hexagonal gold cyanide (P6mm); r2SCAN+D4; E_form 0.4 eV/atom
tetragonal radium gold hydride (RaAuH2) (I4/mcm); PBEsol; intrinsic (phonon-limited) resistivity along the easy transport direction at 300 K 29.80 μΩ·cm; resistivity anisotropy ρ_max/ρ_min 1.69; phonon-limited electrical resistivity at 77 K from the Ziman formula 7.12 μΩ·cm; temperature coefficient of the phonon-limited resistivity at 300 K 0.408 % per K; τ_Drude(300 K) 7.4 fs; Drude plasma frequency ω_p from PBEsol 4.38 eV
Tl3OBr (P63/mmc); r2SCAN+rVV10; maximum eigenvalue of the hole effective-mass tensor 0.88 m_0; energy separation to the next band at the valence band maximum 0.51 eV; minimum interband spacing to the next-higher band over near-edge electron states 0.31 eV; smallest energy separation to the next band among states near the valence band maximum 0.42 eV; magnitude of the exchange splitting of the conduction band edge 0.00 eV; energy separation between the VBM and the opposite-spin valence band edge 0.00 eV
hexagonal Y-Ni-Be compound YNi3Be2 (P6/mmm); r2SCAN+rVV10; V/N 12 Å^3/atom
monoclinic potassium thorium molybdenum oxide (K2ThMo3O12) (C2/c); r2SCAN; E_form -2.6 eV/atom
tetragonal lithium boride (LiB3) (I-4m2); HSE06; calculated direct gap E_g^dir 1.43 eV
tetragonal copper gold iodide (CuAuI2) (I-42d); r2SCAN+rVV10; electron band mass 0.12 m_0
orthorhombic lead monoxide (Ibam); r2SCAN+rVV10; E_form -1.3 eV/atom; vs experiment: PbO (litharge, P4/nmm): formation enthalpy = -219 kJ/mol (298 K)
orthorhombic tin(II) bromide iodide (Pnma); r2SCAN+rVV10; crystallographic density D_x 5.38 g/cm³; decomposition energy ΔE_d (compound minus competing phases) 22 meV/atom; cohesive energy per atom 2.80 eV/atom
Sr2H2Te (P-3m1); r2SCAN; V/N 25 Å^3/atom
tetragonal Fe-Os-Ir compound FeOsIr4 (P4/mmm); r2SCAN; crystallographic density D_x 20.32 g/cm³; decomposition energy ΔE_d (compound minus competing phases) 41 meV/atom; cohesive energy per atom 6.92 eV/atom; Fermi-level density of states 0.73 per eV per atom
hexagonal calcium lutetium nickel arsenide (CaLuNi2As2) (P6_3/mmc); r2SCAN; V/N 18 Å^3/atom
K5LiSb2 (P63/mmc), gap: HSE06, wavelength: 589, thickness: 50; r2SCAN with independent particles and HSE06's gap, at long wavelengths; static refractive index in the independent-particle approximation 2.47; long-wavelength birefringence in the independent-particle approximation 0.158
cubic K2NaBF6 (Fm-3m); r2SCAN; V/N 12 Å^3/atom
ZnB2N2 (R-3m); r2SCAN+rVV10; V/N 11 Å^3/atom
tetragonal barium silver gallium arsenide (BaAg2GaAs) (I4mm); r2SCAN+rVV10; V/N 23 Å^3/atom
orthorhombic Ca-Cu-Al compound CaCu4Al (Cmmm); r2SCAN; ρ(300 K) 8 μΩ·cm
CuSiSe2Br (Pmn21); HSE06; calculated bandgap energy 0.9 eV
triclinic samarium gallium hafnium oxide (Sm3Ga5HfO14) (P1); r2SCAN; crystallographic density D_x 7.01 g/cm³; decomposition energy ΔE_d (compound minus competing phases) 157 meV/atom
Ga2SbP (P-4m2); HSE06; calculated direct gap E_g^dir 0.82 eV; crystallographic density D_x 4.97 g/cm³; decomposition energy ΔE_d (compound minus competing phases) 78 meV/atom
monoclinic KZr3AsS4 (P2/m); r2SCAN+rVV10, from the optical spectrum; Drude plasma energy ħω_p 2.73 eV
Pd3GaAl5 (P3m1); r2SCAN; crystallographic density D_x 5.64 g/cm³; decomposition energy ΔE_d (compound minus competing phases) 73 meV/atom; cohesive energy per atom 4.28 eV/atom; Fermi-level density of states 0.36 per eV per atom
tetragonal magnesium silver silicide (Mg9AgSi5) (I-4); r2SCAN; E_form -0.1 eV/atom
tetragonal Sr-Mg-Al compound SrMg2Al2 (I4/mmm), wavelength: 300, thickness: 10; PBEsol; chroma C* 4; solar absorptance α_s (flat surface) 31 %; visible light transmission (VLT) at 10 nm film thickness 20 %; energy width of the hyperbolic regime 0.00 eV; ΔR between polarizations at 300 nm 6 points
monoclinic gallium tungsten nitride (GaWN3) (Cc); r2SCAN; V/N 17 Å^3/atom
ScTi3CN3 (Pm-3m); phonons alone in r2SCAN, at 300 K; mean free path of conduction electrons at 300 K with the r2SCAN meta-GGA 6.5 nm
SrAuTeF (P4/nmm); r2SCAN+rVV10; crystallographic density D_x 8.19 g/cm³; decomposition energy ΔE_d (compound minus competing phases) 96 meV/atom; cohesive energy per atom 4.33 eV/atom
monoclinic GeIr2Se2S (P2_1); r2SCAN+rVV10; E_form -0.5 eV/atom
chalcopyrite AgGaSe2 (I-42d); r2SCAN+rVV10 with independent particles and r2SCAN+rVV10's gap; ε_∞ (IPA) 8.10; spread in the absorption edge across light polarizations 0.26 eV; vs experiment: electronic permittivity = 6.8 (chalcopyrite)
Cs2UCl6 (P-3m1); r2SCAN+rVV10; calculated bandgap energy 1.0 eV; vs experiment: optical gap = 3.17 eV (single crystal, UV absorption at 200-400 nm)
scheelite-type yttrium orthovanadate (I4_1/a); r2SCAN+rVV10; V/N 12 Å^3/atom; vs experiment: YVO4 (I41/amd): volume = 13.28 Å³/atom (diffraction)
orthorhombic calcium mercury nitride (Ca2HgN) (Cmcm); r2SCAN; E_form -0.8 eV/atom